According to r²SCAN, trigonal HfCrSb2 (P-3m1, No. 164) (remark: not the ground state) has a density of states within about 0.2 eV of the Fermi level of 0.571 states/eV per atom, a mean Fermi velocity of 4.107 10⁵ m/s, a spin polarisation near the Fermi level of 35.54 % and a largest spin moment on one atom of 2.975 μB.
At the PBE level, Ag5CuSn2 (Pmm2) (-1.5% uniaxial strain along [100]) shows a density of states within about 0.2 eV of the Fermi level of 0.290 states/eV per atom, an energy relative to the unstrained cell of 0.895 meV/atom and a uniaxial stress, positive in tension of -0.955 GPa.
At the PBE level, orthorhombic SrCuO2 (under biaxial strain of -1.5% in the (001) plane, other dimensions fixed) shows a density of states within about 0.2 eV of the Fermi level of 0.173 states/eV per atom and an energy relative to the unstrained cell of 5.213 meV/atom.
According to r2SCAN+rVV10, orthorhombic HfWSi2 (Pmmm, No. 47) (pressure: 3 GPa) has a density of states within about 0.2 eV of the Fermi level of 0.490 states/eV per atom and a mean Fermi velocity of 5.729 10⁵ m/s.
According to PBEsol, hexagonal Ag3Sb (P-6m2, No. 187) (-2% (0001) biaxial strain) (remark: doubtful) has a density of states within about 0.2 eV of the Fermi level of 0.319 states/eV per atom and a mean Fermi velocity of 10.29 10⁵ m/s.
At the PBE level, D022 tantalum trialuminide (I4/mmm, No. 139) (+1% [001] uniaxial strain) shows a density of states within about 0.2 eV of the Fermi level of 0.169 states/eV per atom, a mean Fermi velocity of 3.486 10⁵ m/s, an energy relative to the unstrained cell of 1.245 meV/atom and a uniaxial stress, positive in tension of 2.544 GPa.
At the PBE level, a nanosheet of TiSSe (lattice fixed to that of MoSSe) shows a density of states within about 0.2 eV of the Fermi level of 0.411 states/eV per atom.
At the PBEsol level, HfNi4Sn (F-43m) (-2% biaxial strain in the (001) plane) shows a density of states within about 0.2 eV of the Fermi level of 0.866 states/eV per atom, an energy relative to the unstrained cell of 8.962 meV/atom and a mean in-plane stress, positive in tension of -5.410 GPa.
At the LDA level, tetragonal TiVO4 (I-4m2, No. 119) (+2.4% (001) biaxial strain) shows a density of states within about 0.2 eV of the Fermi level of 0.531 states/eV per atom, a spin polarisation near the Fermi level of 80.07 %, a largest spin moment on one atom of 0.578 μB, an energy relative to the unstrained cell of 12.85 meV/atom and a mean in-plane stress, positive in tension of 8.316 GPa.
According to r²SCAN, monoclinic tellurium (C2/m, No. 12) (remark: doubtful) has a density of states within about 0.2 eV of the Fermi level of 0.158 states/eV per atom.
At the r²SCAN level, tetragonal TiNbRu4Al2 (P4/mmm, No. 123) (-1% (001) biaxial strain) shows a density of states within about 0.2 eV of the Fermi level of 0.587 states/eV per atom, an energy relative to the unstrained cell of 4.045 meV/atom and a mean in-plane stress, positive in tension of -4.407 GPa.
According to PBE, AlVN2H (P-6m2) has a density of states within about 0.2 eV of the Fermi level of 0.194 states/eV per atom, a spin polarisation near the Fermi level of -26.71 % and a largest spin moment on one atom of 0.922 μB.
According to PBEsol, tetragonal MnCo7 (P4/mmm, No. 123) (under biaxial strain of +2.4% in the (001) plane, other dimensions fixed) has a density of states within about 0.2 eV of the Fermi level of 1.541 states/eV per atom, a spin polarisation near the Fermi level of -23.93 % and a mean in-plane stress, positive in tension of 8.189 GPa.
According to PBE, rock-salt ZrN (Fm-3m) (+1.5% biaxial strain in the (001) plane) has a density of states within about 0.2 eV of the Fermi level of 0.345 states/eV per atom, a mean Fermi velocity of 9.794 10⁵ m/s, an energy relative to the unstrained cell of 9.037 meV/atom and a mean in-plane stress, positive in tension of 7.936 GPa.
According to PBEsol, monteponite (cadmium monoxide) has a density of states within about 0.2 eV of the Fermi level of 0.048 states/eV per atom.
At the PBEsol level, FePd (R-3m) (-1% biaxial strain in the (0001) plane) shows a density of states within about 0.2 eV of the Fermi level of 0.801 states/eV per atom, a mean Fermi velocity of 4.019 10⁵ m/s, a spin polarisation near the Fermi level of -64.59 %, a largest spin moment on one atom of 2.823 μB, an energy relative to the unstrained cell of 3.215 meV/atom and a mean in-plane stress, positive in tension of -3.787 GPa. In experiments on unstrained FePd (P4/mmm), the ordered moment is 3.01 μB (for Fe, extrapolated from room temperature to 0 K, by neutron diffraction).
At the r²SCAN level, tetragonal NiCu5 (P4/mmm, No. 123) shows a density of states within about 0.2 eV of the Fermi level of 0.429 states/eV per atom.
According to r²SCAN, SrCr2As2 (I4/mmm) (+1.2% uniaxial strain along [001]) (remark: doubtful: it relaxed to a cell whose proportions differ from the given one's by over 8%) has a density of states within about 0.2 eV of the Fermi level of 0.667 states/eV per atom, a largest spin moment on one atom of 3.418 μB, an energy relative to the unstrained cell of 0.141 meV/atom and a uniaxial stress, positive in tension of 0.091 GPa. Measurements on SrCr2As2 (I4/mmm) find an ordered moment of 1.9 μB (for Cr, give or take 0.1, at 12 K, by neutron diffraction, on a polycrystal).
At the PBEsol level, hexagonal Y2VAs2O2 (P-6m2, No. 187) (pressure: 2.5 GPa) shows a density of states within about 0.2 eV of the Fermi level of 0.431 states/eV per atom, a spin polarisation near the Fermi level of 64.89 % and a largest spin moment on one atom of 1.079 μB.
At the PBEsol level, rocksalt titanium(III) nitride shows a density of states within about 0.2 eV of the Fermi level of 0.401 states/eV per atom, a mean Fermi velocity of 7.362 10⁵ m/s, a shear modulus (Hill average) of 199.9 GPa, a Young's modulus (Hill average) of 491.3 GPa, an elastic constant C11 of 641.5 GPa and an elastic constant C12 of 131.6 GPa. In experiments on it, the shear modulus is 210 GPa (polycrystal, 298 K), the Young's modulus is 440 GPa, the C11 is 625 GPa (cubic) and the C12 is 165 GPa (cubic).
At the revPBE level, tetragonal TiNbRu2 (P4/mmm, No. 123) shows a density of states within about 0.2 eV of the Fermi level of 0.753 states/eV per atom and a mean Fermi velocity of 3.523 10⁵ m/s.
According to LAK, tetragonal TiTaO4 (P-4m2, No. 115) has a density of states within about 0.2 eV of the Fermi level of 0.303 states/eV per atom, a spin polarisation near the Fermi level of 81.41 % and a largest spin moment on one atom of 0.809 μB.
According to PBEsol, tetragonal In3PSb2 (I4/mmm, No. 139) (+1.6% [100] uniaxial strain) has a density of states within about 0.2 eV of the Fermi level of 0.597 states/eV per atom.
According to WC, tetragonal Sr2TiNbO6 (P4/mmm, No. 123) (+0.8% (110) biaxial strain) has a density of states within about 0.2 eV of the Fermi level of 0.212 states/eV per atom, an energy relative to the unstrained cell of 1.916 meV/atom and a mean in-plane stress, positive in tension of 3.033 GPa.